DFT results

| Crystal | Symmetry | Case | Theory | Remark | Result | expt. |
|---|---|---|---|---|---|---|
| B2NP | P3m1 | - | PBEsol | doubtful: the gap is so narrow that the bands may be inverted | conduction-band effective mass 0.41 m0 | - |
| SnSi5 | P3m1 | - | GFN1-xTB (tight binding) | - | atomic volume 23.4 A^3/atom | - |
| Cd4HgTe5 | Imm2 | +1.5% uniaxial strain along [100] | PBEsol | doubtful: the gap is so narrow that the bands may be inverted | harmonic mean of the directional hole effective masses 0.096 m0 | - |
| GeZn2O3 | P63mc | - | PBE0@PBE | - | calculated band gap 2.53 eV | - |
| BiScO3 (bismuth scandate) | Pm-3m | - | PBEsol | - | atomic volume 13.1 A^3/atom | BiScO3 (C2): volume 13.73 Å³/atom (diffraction) |
| Ce2SrPbO6 | R3 | -3% biaxial strain in the (11-20) plane | PBEsol | doubtful | conduction-band effective mass 9.27 m0 | - |
| CaMgGe | F-43m | -3% biaxial strain parallel to (111) | PBEsol | - | atomic volume 24.3 A^3/atom | - |
| Mn3Co3Pt2 | P4mm | -1.2% uniaxial strain along [110] | PBE | not the ground state | atomic volume 13.3 A^3/atom | - |
| SnSiO4 | P21/c | - | r²SCAN | - | shortest O nearest-neighbour distance 1.737 Å; longest O bond length in the first coordination shell 2.084 Å | - |
| WMoO6 | - | free-standing 2D crystal, -2% in-plane uniaxial strain perpendicular to the shortest lattice vector | PBEsol | - | calculated band gap 0.56 eV | - |
| SnZnS2 | Pm | -1.5% biaxial strain parallel to (010) | rev-vdW-DF2 | - | cell parameter a 4.277 Å; cell length b 3.930 Å; cell length c 5.903 Å; calculated density 4.254 g cm⁻³; mean nearest-neighbour distance 2.377 Å; shortest S nearest-neighbour distance 2.285 Å | - |
| Na2La2Cr3O10 | Immm | - | r²SCAN | - | net magnetic moment μ 0.35 μB/atom | - |
| 1T-nickel ditelluride | - | - | PBE+D3(BJ) | - | resistivity–mean free path product in the basal plane 12.15 10⁻¹⁶ Ω m²; ρλ along the c-axis 12.43 10⁻¹⁶ Ω m² | - |
| Pb3STe2 | Cmcm | - | r²SCAN+rVV10 | doubtful: it includes the strain energy of another functional's geometry | energy relative to the I4/mmm ordering -3.523 meV per atom | - |
| Pb2SnTiO6 | Amm2 | - | SevenNet-0 (machine-learned potential) | - | atomic volume 13.8 A^3/atom | - |
| Cu2CdTiTe4 | I-42m | +1% uniaxial strain along [110] | PBEsol | doubtful: the gap is so narrow that the bands may be inverted | conduction-band effective mass 0.71 m0 | - |
| CuSnF6 | R-3 | - | PBE+U | - | net magnetic moment μ 0.12 μB/atom | - |
| Tl-1201 (Ba2CuTlO5) | - | - | PBE | - | E_form -1.47 eV per atom | - |
| HfZr | P-6m2 | biaxially strained by -4.5% in the (0001) plane, cell otherwise fixed | r²SCAN | - | near-Fermi-level density of states (DOS, window half-width ≈ 0.2 eV) 0.805 states/eV per atom; mean Fermi speed 3.614 10⁵ m/s; strain energy per atom 76.86 meV per atom; average of the two in-plane principal stresses (tension taken as positive) -12.83 GPa | - |
| L21 VFe2Al | - | - | r²SCAN | - | minimum optical phonon frequency ω_min at the Γ point (imaginary modes negative) 252.0 cm⁻¹ | - |
| PbO (lead monoxide) | Pmn21 | +1.6% biaxial strain parallel to (010) | rev-vdW-DF2 | - | cell parameter a 3.585 Å; cell length b 5.990 Å; cell length c 3.628 Å; calculated density 9.516 g cm⁻³; mean nearest-neighbour distance 2.248 Å; shortest Pb nearest-neighbour distance 2.248 Å | unstrained PbO (litharge, P4/nmm): density 9.334 g/cm³ (300 K, X-ray cell volume) |
| Sn3Ge2 | P4/mbm | - | r²SCAN | - | near-Fermi-level density of states (DOS, window half-width ≈ 0.2 eV) 0.433 states/eV per atom | - |
| VOBr (vanadium(III) oxybromide) | - | free-standing 2D crystal, -0.75% in-plane biaxial strain | r²SCAN | - | electron affinity 5.29 eV | - |
| WMo3N4 | Cmce | - | PBEsol | doubtful: it includes the strain energy of another functional's geometry | energy relative to the P63mc ordering 5.998 meV per atom | - |
| TiNbN2 | P4/mmm | - | LAK | doubtful: it includes the strain energy of another functional's geometry | E_form -1.29 eV per atom | - |
| TlGaSeTe | P3m1 | -3.6% biaxial strain parallel to (0001) | PBE+D3(BJ) | - | strain energy per atom 15.33 meV per atom; average of the two in-plane principal stresses (tension taken as positive) -2.541 GPa | - |
| ZrTiO4 | I-4m2 | -0.8% biaxial strain in the (001) plane | rigid-ion Morse (force field) | - | strain energy per atom 2.073 meV per atom; average of the two in-plane principal stresses (tension taken as positive) -3.268 GPa | - |
| Th2Pd | I4/mcm | - | r²SCAN | - | atomic volume 26.6 A^3/atom | volume 26.55 Å³/atom (diffraction) |
| CuAgCl2 | P4/mmm | - | PBE | - | E_form -0.29 eV per atom | - |
| cubic ZrO2 | Fm-3m | - | MS2 | - | atomic volume 10.9 A^3/atom | volume 11.34 Å³/atom (diffraction) |
| Si4GeC3 | P-43m | uniaxial strain ∥ [111]: -2% | PBE | doubtful | near-Fermi-level density of states (DOS, window half-width ≈ 0.2 eV) 0.106 states/eV per atom | - |
| CuNbO3 | R-3c | uniaxial strain ∥ [11-20]: -3% | PBE | - | mean transverse strain ε_trans 1.215 % | - |